compound & space group & case & method & remark & result & measured \\
\hline
Sr & Im-3m & - & PBEsol & - & density of states within about 0.2 eV of the Fermi energy 1.140 states/eV per atom; mean magnitude of the group velocity on the Fermi surface 2.862 10⁵ m/s; G_VRH 7.05 GPa; Young's modulus (Voigt–Reuss–Hill average) 17.86 GPa; energy relative to the face-centred cubic (fcc) structure 9.84 meV per atom; Voigt-Reuss-Hill Poisson ratio ν_VRH 0.266 & Sr (Fm-3m): shear modulus = 6.08 GPa; Sr (fcc, Fm-3m): Poisson's ratio = 0.28 (polycrystal, derived from measured elastic moduli); Sr (α (A1), Fm-3m): Young's modulus = 15.7 GPa (298 K) \\
Sc2BiAlO6 & P-6m2 & at 16 GPa & LDA & - & orientationally averaged effective hole mass (harmonic average) 0.990 m_e & - \\
LaYO3 & P3m1 & -1% biaxial strain in the (10-10) plane & SevenNet-l3i5+D3(BJ) (machine-learned potential) & - & volume per atom 15 Å³/atom & - \\
tetragonal CaCu₂O₂ & I4₁/amd, no. 141 & +1.6% uniaxial strain along [110], other dimensions held & LDA & - & E(ε) − E(0) 1.123 meV per atom; applied uniaxial stress (σ > 0 for tension) 1.821 GPa & - \\
hexagonal ordered Hf₀.₅Zr₀.₅Mn₂ & P6₃mc, no. 186 & spins ferromagnetic & PBEsol & - & ΔH_f -0.3 eV per atom & - \\
tetragonal LaPd₂Ge₂ & I4/mmm, no. 139 & - & PBEsol & - & density of states within about 0.2 eV of the Fermi energy 0.563 states/eV per atom & - \\
tetragonal TaNb₂C₃ & I4/mmm, no. 139 & - & PET-MAD-S 1.6 (machine-learned potential) & - & min. optical phonon freq. at Γ (imag. as negative) -67.22 1/cm & - \\
tetragonal ScAuTi₂O₆ & I4̄2m, no. 121 & - & optB88-vdW & - & ΔH_f -2.8 eV per atom & - \\
rhombohedral Sb₂Te₃ & R3̄m, no. 166 & +2% biaxial strain in the (0001) plane & PET-OMat-S+D3(BJ) (machine-learned potential) & without LO-TO splitting & maximum zone-center phonon frequency (no LO-TO splitting) 155 1/cm & unstrained Sb2Te3 (rhombohedral, R-3m): highest zone-centre phonon = 165 cm⁻¹ (Raman spectroscopy) \\
trigonal Bi₂SbS₃ & P3̄m1, no. 164 & at 1.5 GPa & PBE & - & volume per atom 24 Å³/atom & - \\
ZrTiS4 & P-4m2 & - & PET-MAD-S 1.6 (machine-learned potential) & - & volume per atom 20 Å³/atom & - \\
rhombohedral CoCuAl₂ & R3m, no. 160 & - & EAM (force field) & doubtful: it relaxed to a cell whose proportions differ from the given one's by over 8% & K_0 88 GPa & - \\
trigonal ordered Si₀.₅Ge₀.₅ & P3m1, no. 156 & -1.5% uniaxial strain along [1-100] & PET-OMAD-S (machine-learned potential) & - & volume per atom 21 Å³/atom & - \\
monoclinic Cr₃PdSi₆ & C2/m, no. 12 & - & PBE & - & net magnetization 0.0 μB/atom & - \\
orthorhombic Sr₂VSi₃ & Fddd, no. 70 & - & PBE & - & largest single-site spin moment (m_max) 2.590 Bohr magnetons & - \\
NiH₂O₂ & - & 2D form & PBEsol & - & orientationally averaged effective hole mass (harmonic average) 1.086 m_e; largest single-site spin moment (m_max) 1.575 Bohr magnetons & - \\
tetragonal ordered Sc₀.₂₅In₀.₅Al₀.₂₅N & P4̄2m, no. 111 & on the lattice of ScGa2AlN4 & PBE & without LO-TO splitting & maximum zone-center phonon frequency (no LO-TO splitting) 758 1/cm & - \\
BC2N & P2221 & -1.6% biaxial strain in the (010) plane & r²SCAN & - & mean high-frequency relative permittivity 5.446 & - \\
InAlN2 & P3m1 & -0.5% biaxial strain in the (0001) plane & SevenNet-0 (machine-learned potential) & - & volume per atom 13 Å³/atom & - \\
orthorhombic Fe₃CoPt₃Ni₅ & Pmm2, no. 25 & +2% biaxial strain in the (001) plane & PBEsol & - & density of states within about 0.4 eV of the Fermi energy 0.910 states/eV per atom; degree of spin polarisation around E_F -51.93 %; largest single-site spin moment (m_max) 2.954 Bohr magnetons; E(ε) − E(0) 8.752 meV per atom; half-trace of the in-plane stress tensor (compression negative) 5.487 GPa & - \\
monoclinic Hg₃S₂Se & C2, no. 5 & - & PBE+D3(BJ) & - & orientationally averaged effective hole mass (harmonic average) 1.313 m_e & - \\
trigonal CoNiCu & P3m1, no. 156 & +1.5% biaxial strain in the (10-10) plane & PBE & - & density of states within about 0.2 eV of the Fermi energy 1.023 states/eV per atom; mean magnitude of the group velocity on the Fermi surface 3.123 10⁵ m/s; degree of spin polarisation around E_F -66.22 %; largest single-site spin moment (m_max) 1.618 Bohr magnetons & - \\
SnMoS4 & P3m1 & - & LDA & doubtful: it includes the strain energy of another functional's geometry & ΔH_f -0.6 eV per atom & - \\
rhombohedral ScBiAlInO₆ & R3, no. 146 & - & PBE & - & density ρ 5.943 g/cm^3; mean nearest-neighbour distance 2.049 Å; a-axis length 5.512 Å; cell length c 15.66 Å; average nearest-neighbor distance at the 6-coordinate Bi site 2.378 Å & - \\